{"formula": "MnLaSbO6", "sg": "No. 149", "case": "9 GPa", "xc": "DFT (PBEsol)", "calculated band gap [eV]": 1.43}
{"formula": "X2-Y2SiO5", "sg": "C2/c", "measured": "optical gap = 6.69 eV (8 K)", "xc": "hybrid DFT (HSE06)", "calculated band gap [eV]": 6.52}
{"formula": "AlIn2AsSb2", "sg": "No. 22", "case": "ε_[001] = +2%, uniaxial", "xc": "DFT (PBEsol)", "calculated band gap [eV]": 0.00}
{"formula": "Ge2H12B2N2", "sg": "No. 14", "case": "2 GPa", "xc": "LC-ωPBE", "calculated band gap [eV]": 9.82}